Computed values

We ran HSE06 on a neutral Ag vacancy (site 1 of 2) in Ba5Ag2Sn in Fmmm (32-atom cell) and found that its density of states within about 0.4 eV of the Fermi level is 0.796 states/eV per atom.

We ran r2SCAN+SOC on neutral antisite Pt on the Hf sublattice (Pt_Hf) in cubic PdPtHfSc in F-43m, no. 216 (32-atom supercell, referenced to the pure elements) (remark: doubtful: it includes the strain energy of another functional's geometry) and found that its formation energy is -1.0 eV.

When an Ir atom occupying an Al lattice site (Ir_Al) in CsCl-type AlNi (on 1 of 16 sublattice sites) is calculated with HSE06, the substitution energy is 1.1 eV.

When monoclinic MnKF4 in P21/c, no. 14 is calculated with PBEsol, the largest spin moment on one atom is 3.313 μB. Experimentally, it has an ordered moment of 2.83 μB (for Mn, 1.5 K, neutron powder diffraction).

We ran HSE06 on orthorhombic Al2GeO5 in Cmcm, no. 63 and found that its calculated smallest direct gap is 6.109 eV.

We ran SOGGA on a neutral Si vacancy (V_Si) (site 2 of 8) in orthorhombic GeSi8C in Imm2, no. 44 (simulation box of 50 atoms) and found that its density of states within about 0.4 eV of the Fermi level is 0.083 states/eV per atom.

When hexagonal Au4Mg6Sr in P-6m2, no. 187 is calculated with r2SCAN, the lattice constant a is 7.838 Å and the lattice constant c is 4.359 Å.

When tetragonal GaFeV in I4mm, no. 107 is calculated with HSE03, the density of states within about 0.2 eV of the Fermi level is 0.367 states/eV per atom and the mean Fermi velocity is 2.877 10⁵ m/s.